Calculations on Na2Ge2Se5 (space group Cmcm) with r2SCAN+rVV10 yield a formation energy from the elements of -0.69 eV per atom.
Calculations on ReO3-type AlF$_{3}$(110) surface with r²SCAN (remark: may be polar) yield a γ$_{surf}$ of 3.70 J m⁻².
With r²SCAN, we obtain for a (20$\bar{1}$)-oriented surface of Li$_{5}$Au$_{6}$Al intermetallic (space group P2/m) a work function Φ of 4.00 eV.
With HSE06, we obtain for silver aluminum tin selenide (AgAlSnSe$_{4}$) (space group I$\bar{4}$) a theoretical E$_{g}$ (direct) of 2.13 eV, a mass density of 4.88 g/cm^3 and an energy above the convex hull of competing phases of 2 meV/atom.
Calculations on K5La4HO8 (space group P-1) with r²SCAN yield a G-modulus of 33 GPa and a Young's modulus E of 83 GPa.
With r²SCAN, we obtain for a (101)-oriented surface of beryllium rhodium oxide (BeRh$_{2}$O$_{4}$) (space group Pnma) an E$_{vac}$ − E$_{VBM}$ of 4.92 eV.
Calculations on CaRe$_{8}$Ru$_{47}$ intermetallic (space group P$\bar{6}$m2) with r²SCAN yield a cell volume per atom of 13.8 Å3/atom.
With r²SCAN, we obtain for antiperovskite Fe$_{3}$PtN(100) surface a γ$_{surf}$ of 1.78 J m⁻².
Calculations on Ti3Ag2B4 (space group P-3m1) with r²SCAN yield a cell volume per atom of 11.6 Å3/atom.
With r²SCAN, we obtain for titanium germanide (Ti$_{6}$Ge$_{5}$) (space group Ibam) a formation energy from the elements of -0.71 eV per atom. Experiment gives it a formation enthalpy of -771.1 kJ/mol (powder, 298 K, Knudsen effusion mass spectrometry).
With r²SCAN, we obtain for barium protactinium tantalum oxide (Ba$_{3}$PaTa$_{5}$O$_{18}$) (space group P321) a bulk modulus K of 91 GPa.
Calculations on InAl4N5 (space group I-4) with HSE06 yield a formation energy from the elements of -1.15 eV per atom.
With derived from HSE06, and from the study of self-trapping (r2SCAN, with the carrier's self-interaction removed), with any spin-orbit correction, we obtain for magnesium molybdenum oxide (Mg$_{3}$Mo$_{2}$O$_{9}$) (space group Pnma) a theoretical band gap (including any spin-orbit correction) minus the self-trapped hole level depth of 2.80 eV.
With r2SCAN+rVV10, we obtain for KNdTeSe (space group R3m) a G-modulus of 22 GPa and a Young's modulus E of 54 GPa.
Calculations on YbAl3 (space group Pm-3m) with PBEsol yield a bulk modulus K of 76 GPa. Experiment gives it a bulk modulus of 65.2 GPa (powder, 295 K, synchrotron X-ray diffraction in a diamond anvil cell to 40 GPa).
Calculations on B$_{2}$AsP (space group P3m1) with r2SCAN+rVV10 yield a net magnetization of 0.00 μB per atom.
With r²SCAN, we obtain for a (011)-oriented surface of magnesium zinc arsenide (MgZnAs$_{4}$) (space group P222$_{1}$) a γ$_{surf}$ of 0.61 J m⁻².
Calculations on epsilon-Bi2O3 (space group Pccn) with a fit to the RPA's screening (on r2SCAN's bands) yield an inverse screening length of 1.26 Å⁻¹.
With r²SCAN, we obtain for a (010)-oriented surface of tantalum gallium silicide (Ta$_{5}$GaSi$_{3}$) (space group Pnma) a work function Φ of 4.77 eV.
Calculations on Tl$_{2}$In$_{2}$SeS$_{3}$ (space group C2/c) (carriers: holes) with HSE06 yield a minimum effective mass of holes over all directions at the HSE06 level of 0.22 m0, a HSE06 hole effective mass along the heaviest direction of 0.77 m0, an assured valence-band density of states effective mass at the HSE06 level of 0.47 m0, a hole Fermi surface complexity factor (HSE06) of 1.2, an assured N$_{v}$*K* for holes (HSE06) of 1.2 and a minimum same-k energy spacing between the topmost valence band and the next near the valence band maximum in HSE06 of 0.55 eV.
With r²SCAN, we obtain for ZnGeN$_{2}$ (space group P$\bar{6}$2m) a net magnetization of 0.00 μB per atom.
Calculations on barium calcium palladium silicide (BaCaPd$_{4}$Si$_{4}$) (space group C2) with r²SCAN yield a G-modulus of 28 GPa and a Young's modulus E of 78 GPa.
With r²SCAN, we obtain for the point defect V$_{\mathrm{Fe}}$ (q = 0) in FeNi$_{2}$Rh intermetallic (space group P4/mmm) a net moment change per monovacancy (ΔM$_{vac}$) of -2.85 Bohr magnetons.
With r²SCAN, we obtain for Zn$_{2}$AlSbSe$_{2}$ (space group C222) a cell volume per atom of 25.0 Å3/atom.
Calculations on ruthenium zinc silicide (Ru$_{4}$Zn$_{2}$Si$_{3}$) (space group I4/mmm) with r²SCAN yield a cell volume per atom of 12.7 Å3/atom.
Calculations on Ni$_{5}$Mo$_{2}$TeO$_{14}$ (space group R3) with r2SCAN+U+rVV10 (remark: the magnetic order is undecided) yield a net magnetization of 0.09 μB per atom.
With r²SCAN, we obtain for hafnium titanium germanide (Hf$_{2}$TiGe$_{2}$) (space group P4/mbm) a net magnetization of 0.00 μB per atom.
With r²SCAN, we obtain for Sc$_{7}$TiV$_{7}$O$_{28}$(CO$_{4}$) (space group Fmm2) a net magnetization of 0.00 μB per atom.
With r²SCAN, we obtain for langasite-type Ca$_{3}$Ga$_{3}$TaSi$_{2}$O$_{14}$ a formation energy from the elements of -2.91 eV per atom.
With r2SCAN+rVV10, we obtain for Ba2LaAg5Se6 (space group C2/m) a mass density of 6.52 g/cm^3, an energy above the convex hull of competing phases of -9 meV/atom and an E$_{coh}$ of 4.12 eV per atom.
Calculations on CaSc$_{2}$O$_{3}$F(023) surface (space group Cmcm) with PBEsol yield a γ$_{surf}$ of 0.95 J m⁻².
Calculations on potassium strontium oxide (K$_{2}$SrO$_{2}$) (space group Pbcn) with HSE06 yield a theoretical bandgap of 3.14 eV.